DFT results

In1 Na1 S4 Sc2 in P2/m was studied in r2SCAN+rVV10, where its mean atomic volume equals 21 Å^3/atom.
Mn1 Ni1 Si1 in P-62m was studied in DFT-PBE, where its mean atomic volume equals 12 Å^3/atom.
Within DFT-r2SCAN, Br5 Cl1 I2 Nb2 in P1 is found to have a density of 4.41 g cm⁻³, a formation energy with respect to competing phases of 23 meV atom⁻¹ and an E_coh of 3.33 eV atom⁻¹.
La1 O3 Ti1 in R-3c was studied in r2SCAN+U, where its mean atomic volume equals 13 Å^3/atom. When La1 O3 Ti1 (Pm-3m) is measured, the volume is 12.05 Å³/atom (diffraction).
Ga1 Ni1 Y1 in Pnma was studied in DFT-r2SCAN, where its net magnetization equals 0.0 μ_B/atom.
Ba4 Br1 I1 Sb2 in R-3m was studied in r2SCAN+rVV10, where its density equals 4.79 g cm⁻³, its formation energy with respect to competing phases equals 9 meV atom⁻¹ and its E_coh equals 3.91 eV atom⁻¹.
H4 Ni1 Sr2 in C2/c (gap: HSE06, wavelength: 480, thickness: 500) was studied in r2SCAN with independent particles and HSE06's gap, at long wavelengths, where its zero-frequency IPA refractive index n(0) equals 2.33 and its IPA birefringence Δn(0) in the static limit equals 0.061.
inverse trirutile Cr2MoO6 was studied in r2SCAN+rVV10, where its computed direct gap Eg^dir equals 0.84 eV.
Within DFT-PBE, Ni5ZnB4 in C2/m is found to have a mean atomic volume of 9 Å^3/atom.
Within DFT-PBEsol, Ba1 O6 Sr1 Zr2 in Imm2 (compare: mixture) is found to have a V_PBEsol of 14.14 Å^3/atom and a PBEsol formation energy of -3.368 eV atom⁻¹.
Within DFT-r2SCAN, Cd2 Na2 O7 Si2 in C2 is found to have a density of 3.95 g cm⁻³, a formation energy with respect to competing phases of 48 meV atom⁻¹ and an E_coh of 4.83 eV atom⁻¹.
Within DFT-r2SCAN, F3 Mo1 in R-3c is found to have a rigidity modulus of 19 GPa and a Young's modulus of 44 GPa.